r²SCAN gives a ZrNiSi(001) slab in No. 139 (t_film = 12.9 Å) a surface energy of 1.83 J/m^2.
HSE12 predicts that a MgZnSi2O6(001) slab in No. 15 (t_film = 9.9 Å) has an E_vac − E_VBM of 7.96 eV.
LDA predicts that Pb on the In site in Mg2AgInTe4 in No. 121 (1 out of 5) (remark: doubtful: the moment doesn't fit the electron count, so bands are partly filled on this k-mesh) has a net spin magnetisation per cell of 0.560 Bohr magnetons and a largest local spin magnetic moment μ_spin of 0.045 Bohr magnetons.
GGA-PBEsol predicts that EuBi2O4Cl in P4/mmm has a unit cell dimension a of 3.872 Å and a c-axis lattice parameter of 8.901 Å. Experimentally, it has a = 3.881, c = 8.933 Å (diffraction).